## α-LiFeO2-type lithium indium oxide, (001) surface, slab thickness = 9.5 Å
DFT-PBE results
electron affinity χ: 4.15 eV

## AuCu5, slab cut parallel to the (001) plane, film thickness ~13 Å, {111}-oriented with respect to the parent cubic axes
DFT-PBE results
a-axis length: 2.711 Å
b-axis length: 4.535 Å
average nearest-neighbour interatomic distance: 2.579 Å
z_max − z_min of the atomic positions: 10.79 Å

## orthorhombic CrNiTe2 (space group Imm2, no. 44)
DFT-PBE results
a-axis length: 4.011 Å
b-axis length: 11.38 Å
c lattice constant: 7.123 Å
theoretical density: 7.478 g cm⁻³
average nearest-neighbour interatomic distance: 2.698 Å
min. internuclear distance: 2.647 Å

## Li2AuP (space group P63/mmc), (0001) surface, 7.8 Å film
r2SCAN+SOC results
electron work function: 1.62 eV

## wurtzite ZnS (space group P63mc), (10-10) surface, 10.0 Å film
DFT-PBE results
surface formation energy: 0.37 J/m2

## triclinic InGaSc2Al4O12 (space group P-1, no. 2)
DFT-PBE results
incompressibility: 140 GPa

## calcium, slab cut parallel to the (110) plane, about 14 Å thick, with strontium in place of the outermost calcium
DFT-PBEsol results
average DOS within approximately ±0.2 eV of the Fermi level: 1.438 states/eV per atom

## cubic cesium tin(IV) iodide (space group Fm-3m, no. 225)
DFT-r2SCAN results
V/N: 46.1 Å3/atom
experiment: volume = 43.67 Å³/atom (293 K, diffraction)

## tetragonal chromium niobate (space group I4_1md, no. 109)
DFT-PBE results
V/N: 11.1 Å3/atom

## rhombohedral gallium telluride (space group R3m, no. 160), isolated sheet, layer count 3
HSE06@PBE results
computed lowest direct band-gap energy E_dir: 1.506 eV
experiment: GaTe (P63/mmc): smallest direct gap = 1.45 eV (film, optical transmission)

## monoclinic ordered Hf0.5Zr0.5O2 (space group P2_1/m, no. 11), (010) surface, slab thickness = 7.2 Å
DFT-PBE results
electron affinity χ: 2.31 eV

## 3C-silicon carbide (space group F-43m, no. 216), (110) surface, slab thickness 4.6 Å, H-passivated
PBE0@PBE results
electron affinity χ: 1.86 eV

## monoclinic ordered Ge0.5Si2.5N4 (space group Pm, no. 6), Bi on the Si site (site 5 of 5), 1 out of 15
rev-vdW-DF2 results
remark: doubtful: it includes the strain energy of another functional's geometry
substitution energy: 7.93 eV

## beta-silicon nitride, (0001) surface, slab thickness = 5.8 Å
AM05 results
remark: doubtful: it includes the strain energy of another functional's geometry
surface formation energy: 2.82 J/m2
experiment: Si3N4 (phase not stated): mean surface energy = 1.8 J/m² (powder, clean, not oxidised)

## cubic Mo4GaSe8 (space group F-43m, no. 216), neutral Se vacancy (3-fold site), cell size N_atoms = 26
DFT-PBEsol results
average outward displacement of the defect's nearest neighbors: -0.129 Å
largest host-atom relaxation distance: 0.180 Å

## tetragonal tantalum disilicide (space group I4/mmm, no. 139), (001) surface, slab thickness = 16.3 Å
BLYP results
total DOS at the Fermi energy: 0.316 states/eV per atom

## B2 LaHg, (110) surface, slab thickness = 13.8 Å
DFT-PBE results
average DOS within approximately ±0.2 eV of the Fermi level: 1.302 states/eV per atom

## rhombohedral KO3Br (space group R3m, no. 160), (11-20) surface, slab thickness = 11.8 Å
PBE+D4 results
IP: 6.45 eV

## rhombohedral ordered In0.5Ga1.5O3 (space group R3, no. 146)
DFT-PBEsol results
E_f: -1.83 eV/atom

## hexagonal MgLiP (space group P-62m, no. 189), (10-10) surface, slab thickness = 5.7 Å
DFT-PBEsol results
computed VBM–CBM gap: 0.30 eV
experiment: bulk MgLiP (F-43m): optical gap = 2.43 eV (taken as a direct gap, at an unstated temperature)

## cubic calcium sulfate (space group F-43m, no. 216), (110) surface, slab thickness = 9.1 Å
SevenNet-l3i5 (machine-learned potential) results
surface formation energy: 0.42 J/m2

## M'-YTaO4 (space group P2/c), (010) surface, 10.8 Å film
DFT-PBEsol results
surface formation energy: 0.74 J/m2

## PbZnTe2 (space group P63mc), sheet, 2 layers
PBE+D3(BJ) results
remark: doubtful
IP: 4.97 eV

## monoclinic Bi4SeS3Cl4 (space group Pm, no. 6)
DFT (LDA) results
m_e*: 0.44 m_0

## MgCdF4 (space group Cmmm), (100) surface, 10.4 Å film
DFT (LDA) results
computed lowest direct band-gap energy E_dir: 3.012 eV

## GeSi2N4 (space group P21/m), (010) surface, 5.9 Å film
DFT-PBE results
electron affinity χ: 4.53 eV

## rhombohedral scandium oxide (space group R-3c, no. 167), (10-11) surface, slab thickness = 4.4 Å
MACE-MPA-0 (machine-learned potential) results
surface formation energy: 1.33 J/m2

## monoclinic Ta2NbWO6 (space group Cm, no. 8)
DFT (LDA) results
V/N: 10.9 Å3/atom

## orthorhombic ordered In0.5Ga0.5P (space group Pmn2_1, no. 31), neutral antisite Ga on the P sublattice (next to 3 Ga and 1 In), in-plane strain: -2.25% biaxial, plane: (001), cell size: 32 atoms, μ_i = μ_i(pure element)
DFT-r2SCAN results
remark: doubtful: it includes the strain energy of another functional's geometry
formation enthalpy: 2.50 eV

## hexagonal zirconium disulfide (space group P6_3/mmc, no. 194), isolated sheet, layer count 4
PBE+D3(BJ) results
energy of cleavage: 0.42 J/m2

## trigonal Hf4S5ClSe2 (space group P3m1, no. 156), well-separated dopants
PBE+D3(BJ) results
E(pair) − E(isolated defects): 0.018 eV

## trigonal InGa3As2Sb2 (space group P3m1, no. 156), neutral As vacancy (next to 4 Ga), in-plane strain: +1.6% biaxial, plane: (0001), cell size: 32 atoms, μ_i = μ_i(pure element)
PW91 results
remark: doubtful: it includes the strain energy of another functional's geometry
formation enthalpy: 2.36 eV